DFT (r2SCAN) run on LiH2PO3 (100) surface in Pna2_1, O termination above Li, from the bulk band edges finished: ionization potential = 7.5 eV
hybrid DFT (HSE06) run on beta-ZnC2O4 (010) surface, 2 O termination above C, from the bulk band edges finished: ionization potential = 9.1 eV
DFT (r2SCAN) run on CaSnO3 in Imma, (101) surface, ending in Ca over 2 O, from the bulk band edges finished: ionization potential = 5.1 eV [expt.: CaSnO3 (Pnma): ionisation energy 8.305 eV (film, 12 nm, in situ UPS)]
r2SCAN+rVV10 run on BiAsN in Cm, (001) surface, ending in N over N, Bi and As, from the bulk band edges finished: ionization potential = 3.7 eV
r2SCAN+rVV10 run on Cu2InGaTe2Se2 in C2, (20-1) surface, ending in CuInSe2 over Te, from the bulk band edges finished: ionization potential = 4.9 eV
hybrid DFT (HSE06) run on ordered Sr0.5Ca0.5CO3 (100) surface in Pmc2_1, O termination above CaCO, from the bulk band edges finished: ionization potential = 7.8 eV
DFT (r2SCAN) run on alpha-AgGaO2 in R-3m, (11-20) surface, ending in AgGaO2 over AgGaO2, from the bulk band edges finished: ionization potential = 5.4 eV
DFT (r2SCAN) run on monoclinic SrNb2O6 (001) surface, 2 O termination above Sr, from the bulk band edges finished: ionization potential = 6.9 eV
hybrid DFT (HSE06) run on CaGa4O7 (100) surface in C2/c, a half layer of CaO termination above 2 O, from the bulk band edges finished: ionization potential = 7.2 eV
DFT (r2SCAN) run on AgScCr2O8 (100) surface in I-4m2, O termination above O and AgScCr2O4, from the bulk band edges finished: ionization potential = 6.6 eV
DFT (r2SCAN) run on Eu2PdH4 in Pnma, (001) surface, ending in EuPdH over H, from the bulk band edges finished: ionization potential = 2.5 eV
DFT (r2SCAN) run on InF3 (01-12) surface in R-3c, a half layer of F termination above F and In, from the bulk band edges finished: ionization potential = 11.4 eV
hybrid DFT (HSE06) run on layered perovskite Ca2Nb2O7 (10-1) surface in P2_1, O termination above O and Ca, from the bulk band edges finished: ionization potential = 7.7 eV
DFT (r2SCAN) run on KAsO3 in P212121, (011) surface, ending in KO over KO and O, from the bulk band edges finished: ionization potential = 6.5 eV
hybrid DFT (HSE06) run on LiB13C2 (110) surface in Imma, B termination above C, from the bulk band edges finished: ionization potential = 6.1 eV
r2SCAN+U run on MnCrGeO6 (101) surface in P4_2nm, O termination above Ge, O, O and Mn, from the bulk band edges finished: ionization potential = 7.8 eV
r2SCAN+U run on Ba3NiTa2O9 in P-3m1, (10-11) surface, ending in half a plane of NiO2 over BaO, from the bulk band edges finished: ionization potential = 5.6 eV
DFT (r2SCAN) run on LuRu3O9 (100) surface in P2_1/m, 2 O (out of 3 O) termination above 2 Ru, O, O (out of 3 O) and 2 O, from the bulk band edges finished: ionization potential = 5.8 eV
hybrid DFT (HSE06) run on layered perovskite KLaTiO4 (001) surface, K termination above O, from the bulk band edges finished: ionization potential = 4.7 eV
DFT (r2SCAN) run on Zr(AsO4)F (110) surface in C2/m, F termination above O, from the bulk band edges finished: ionization potential = 9.3 eV
hybrid DFT (HSE06) run on Ba2Ge2Te5 (010) surface in Pna2_1, Te termination above GeTe, Te and Te, from the bulk band edges finished: ionization potential = 5.6 eV
r2SCAN+U run on LiCoF4 (001) surface in P2_1/c, F termination above F and LiCo, from the bulk band edges finished: ionization potential = 9.3 eV
r2SCAN+rVV10 run on Na3Sr3GaP4 in P63mc, (10-10) surface, ending in Sr over 2 Na, from the bulk band edges finished: ionization potential = 2.4 eV
hybrid DFT (HSE06) run on CsAgBr2 (021) surface in Cmcm, Cs termination above Br, from the bulk band edges finished: ionization potential = 5.9 eV